Computed values

formula & space group & system & method & remark & result & experiment \\
\hline
tetragonal Fe$_6$PtCo & P4/mmm, no. 123 & - & PBEsol & - & density 10.38 g/cm³; mean distance to the nearest neighbour 2.461 Å; lattice constant a 4.045 Å; lattice constant c 5.760 Å; mean distance from the Co site to its 8 nearest neighbours 2.438 Å & - \\
monoclinic ScBP$_2$ & C2/m, no. 12 & - & PBE & - & computed band gap 0.00 eV & - \\
orthorhombic NaO (sodium peroxide) & Immm, no. 71 & -3.6% biaxial strain in the (010) plane, other dimensions held & PBEsol & - & hole mass (harmonic mean over directions) 2.619 m_e & - \\
ordered InSe$_{0.5}$S$_{0.5}$ & - & sheet, +2% uniaxial strain in its plane, at right angles to a shortest lattice vector & LDA & - & ionization potential 6.30 eV & - \\
Te2MoO9 & Cmmm & - & PBEsol & - & energy of formation -1.24 eV per atom & - \\
trigonal PbZnSe$_2$ & P3m1, no. 156 & - & PET-MAD-S 1.6 (machine-learned potential) & - & volume 30.0 Å³ per atom & - \\
rhombohedral FeCo$_2$ & R3m, no. 160 & +3% biaxial strain in the (10-10) plane, other dimensions held & EAM (force field) & - & energy relative to the unstrained cell 23.88 meV/atom; mean in-plane stress, positive in tension 9.964 GPa & - \\
monoclinic ordered Mg$_{0.25}$Zn$_{0.75}$O & Pm, no. 6 & +4.5% shear strain between [100] and [001] & PBE+D3 & - & mean electron mass 0.21 electron masses & - \\
C15 ZrV2 & Fd-3m & +1.2% biaxial strain in the (001) plane & r2SCAN & - & density of states within about 0.2 eV of the Fermi level 2.075 states/eV per atom; energy relative to the unstrained cell 0.576 meV/atom; mean in-plane stress, positive in tension 0.323 GPa & - \\
trigonal ZnAl$_2$ & P-3m1, no. 164 & - & LDA & - & density of states within about 0.2 eV of the Fermi level 0.343 states/eV per atom; mean Fermi velocity 12.90 10⁵ m/s & - \\
Al4Se3S & P3m1 & on the lattice of Ga4Se3S & rev-vdW-DF2 & - & mean electron mass 0.50 electron masses & - \\
hexagonal GaBN$_2$ & P-62m, no. 189 & at 0.5 GPa & vdW-DF & - & hole mass (harmonic mean over directions) 1.190 m_e & - \\
rhombohedral Ni$_3$Pd$_3$Al$_2$ & R3m, no. 160 & at 20 GPa & EAM (force field) & - & volume 12.2 Å³ per atom & - \\
delta-NbNi$_3$ & - & - & AM05 & - & density of states within about 0.2 eV of the Fermi level 0.659 states/eV per atom & - \\
rhombohedral Li$_4$AgInSn$_2$ & R-3m, no. 166 & - & PET-OMat-S (machine-learned potential) & - & shear modulus (Hill average) 13.42 GPa; Young's modulus (Hill average) 35.95 GPa; elastic constant C11 72.23 GPa; elastic constant C12 25.21 GPa; elastic constant C13 14.29 GPa; elastic constant C33 82.97 GPa & - \\
orthorhombic MnFe$_2$ & Fmmm, no. 69 & -3% biaxial strain in the (001) plane & PBE & - & net moment 1.69 μB per atom & - \\
rhombohedral ordered In$_{0.5}$Al$_{0.5}$P & R3m, no. 160 & +2.4% uniaxial strain along [11-20] & r2SCAN+rVV10 & - & mean electron mass 0.38 electron masses & - \\
rhombohedral ordered CdS$_{0.6}$Se$_{0.4}$ & R3m, no. 160 & +1.5% uniaxial strain along [0001] & PBEsol & - & volume 26.3 Å³ per atom & - \\
monoclinic In$_6$Se$_7$ & P2$_1$/m, no. 11 & +2.4% biaxial strain in the (001) plane, other dimensions held & r2SCANh & - & computed band gap 0.90 eV & unstrained In6Se7 (P21/m): band gap = 0.73 eV (300 K, microtransmittance) \\
orthorhombic ScTaO$_4$ (scandium tantalate) & Cmmm, no. 65 & - & r2SCAN & - & hole mass (harmonic mean over directions) 2.081 m_e & - \\
GaSBr & - & sheet, on the lattice of CrSBr & PBEsol & - & mean distance to the nearest neighbour 2.424 Å; height between the outermost atoms 5.808 Å; mean distance from the Ga site to its 6 nearest neighbours 2.449 Å & - \\
hexagonal ordered Ge$_{1.5}$Si$_{1.5}$N$_4$ & P-6, no. 174 & - & PBEsol & - & computed smallest direct gap 2.931 eV & - \\
tetragonal AgSn & P4/mmm, no. 123 & - & PBEsol & - & density of states within about 0.2 eV of the Fermi level 0.369 states/eV per atom; mean Fermi velocity 11.75 10⁵ m/s & - \\
SiO2 & P6222 & +2% biaxial strain in the (10-10) plane & r2SCAN & - & volume 13.9 Å³ per atom & unstrained SiO2 (P6222): volume = 13.23 Å³/atom (diffraction) \\
rhombohedral MgHf & R-3m, no. 166 & - & LDA & - & lowest optical phonon at the zone centre (negative if imaginary) 110.2 cm⁻¹ & - \\
cubic perovskite lanthanum aluminate & - & -1% biaxial strain in the (001) plane & PBE & - & energy relative to the unstrained cell 2.717 meV/atom; mean in-plane stress, positive in tension -3.806 GPa & - \\
ZrNiSi2 & P4/mmm & - & MACE-MPA-0 (machine-learned potential) & - & volume 14.3 Å³ per atom & - \\
TaRu2Al & P4/mmm & -0.75% uniaxial strain along [100] & PBE & - & volume 14.7 Å³ per atom & - \\
SnSiSSe$_3$ & - & sheet, -1.2% biaxial strain in its plane & HSE06 & doubtful & electron affinity 5.35 eV & - \\
CdCl2-type cobalt chloride & - & +0.8% uniaxial strain along [11-20] & r2SCAN+rVV10 & - & largest spin moment on one atom 2.617 μB & unstrained CoCl2 (R-3m): ordered moment = 3.15 μB (for Co, 4.2 K) \\
orthorhombic TiTaCo$_3$Al$_3$ & Pmm2, no. 25 & at 4.5 GPa & LDA & - & density of states within about 0.2 eV of the Fermi level 0.902 states/eV per atom & - \\
trigonal CoPt$_2$Ni$_2$Si$_4$ & P3m1, no. 156 & - & SevenNet-0 (machine-learned potential) & - & volume 14.1 Å³ per atom & - \\